First-principles data

| Formula | Space group | System | Method | Remark | Result | measured |
|---|---|---|---|---|---|---|
| Mg2O7Ta2 | C2/m | -1.5% uniaxial strain along [100] | hybrid DFT (HSE06) | - | calculated direct gap Eg,dir 5.563 eV; median of the optical transition energies 10.48 eV | - |
| Mo2Sb3 | R-3c | - | DFT (PBEsol) | - | D_calc 8.290 g/cc; mean distance to the closest neighbouring atom 2.660 Å; lattice parameter a 6.241 Å; lattice constant c 19.85 Å; average of the 7 shortest interatomic distances from the Mo site 2.758 Å | - |
| Y3Co2Sn3 | C2/m | -2.25% biaxial strain in the (001) plane, other dimensions held | DFT (r2SCAN) | - | mean distance to the closest neighbouring atom 2.694 Å; shortest Sn–neighbor distance in the first coordination shell 2.473 Å; maximum first-shell bond length around tin 3.405 Å | - |
| Sr2MoCdO6 | Fm-3m | - | DFT (PBEsol) | - | mean atomic volume 13.7 A^3/atom | - |
| B2CaF2O3 | P31m | - | DFT (r2SCAN) | - | hole effective mass (harmonic mean over directions) 1.659 mₑ; elastic stiffness coefficient c11 260.4 GPa; elastic stiffness coefficient c12 81.46 GPa; elastic stiffness coefficient c13 14.61 GPa; elastic stiffness coefficient c33 141.1 GPa | - |
| NbMoC2 | P-6m2 | - | DFT (r2SCAN) | - | D_calc 8.087 g/cc; mean distance to the closest neighbouring atom 2.212 Å | - |
| CrIrPd6 | P4/mmm | - | DFT (LDA) | - | net spin moment 0.27 Bohr magnetons per atom | - |
| BaGa2Ir | P6_3/mmc | - | SevenNet-0 (machine-learned potential) | - | arithmetic mean of the Voigt and Reuss shear moduli 11.82 GPa; Young's modulus E in the Hill approximation 33.29 GPa; total-energy difference E − E_Cmcm 24.56 meV/atom; Poisson's ratio (Voigt–Reuss–Hill average) 0.408; longitudinal sound speed in the polycrystalline material 3.051 km s⁻¹; S-wave velocity of the polycrystalline material 1.204 km s⁻¹ | - |
| O5Ta2 | Pbam | +2% uniaxial strain along [100] | DFT (PBEsol) | doubtful | hole effective mass (harmonic mean over directions) 5.186 mₑ | - |
| C10H6Se2 | P-1 | at 1 GPa | HSE06+D3 | - | calculated direct gap Eg,dir 3.057 eV; hole effective mass (harmonic mean over directions) 1.819 mₑ | - |
| Bi2GeTe4 | I-4m2 | - | optB88-vdW | - | heat of formation -0.05 eV per atom | Bi2GeTe4 (alloy, R-3m): formation enthalpy = -114 kJ/mol (quantitative DTA) |
| MnZnB | Cmmm | - | DFT (r2SCAN) | - | mean atomic volume 10.9 A^3/atom | - |
| O6SbSrV | P1 | - | revTPSS | - | calculated bandgap energy 1.96 eV | - |
| Al4As5In2P | P3m1 | - | PET-MAD-S 1.6 (machine-learned potential) | - | bulk modulus B 66 GPa | - |
| Pt2Si | P-62m | - | MACE-MPA-0 (machine-learned potential) | - | mean atomic volume 14.8 A^3/atom | Pt2Si (I4/mmm): volume = 15.49 Å³/atom (diffraction) |
| Mn2PdTa3 | P4/mmm | - | MACE-MPA-0 (machine-learned potential) | - | arithmetic mean of the Voigt and Reuss shear moduli 72.91 GPa; Young's modulus E in the Hill approximation 195.7 GPa; elastic stiffness coefficient c11 334.1 GPa; elastic stiffness coefficient c12 133.8 GPa; elastic stiffness coefficient c13 153.7 GPa; elastic stiffness coefficient c33 308.5 GPa | - |
| Al6NiRh3 | Amm2 | - | hybrid DFT (HSE06) | - | calculated bandgap energy 0.00 eV | - |
| Au2Mg2Sn2Sr | R-3m | - | DFT (PBEsol) | - | heat of formation -0.55 eV per atom | - |
| Fe | Fm-3m | - | EAM (force field) | - | mean atomic volume 11.7 A^3/atom | volume = 11.58 Å³/atom (diffraction) |
| Co4PtTi | F-43m | - | r²SCAN+rVV10 | doubtful | Debye temperature from elastic constants 402.7 K | - |
| AlNb4Ti5 | P4/mmm | - | PET-OMAD-S (machine-learned potential) | - | heat of formation -0.05 eV per atom | - |
| ordered Hf0.25Zr0.5Ti0.25N | Pmm2 | - | PBEsol+DMFT | - | maximum long-time d-shell magnetic moment in the paramagnetic phase 0.145 Bohr magnetons; instantaneous d-shell moment (maximum over sites) 1.440 Bohr magnetons; ratio of the quasiparticle effective mass to the band mass 1.107 | - |
| Y3In2N5 | Immm | - | DFT (LDA) | doubtful: it includes the strain energy of another functional's geometry | heat of formation -1.44 eV per atom | - |
| HRbSe | P2_1/m | - | PET-MAD-S 1.6 (machine-learned potential) | - | mean atomic volume 29.1 A^3/atom | - |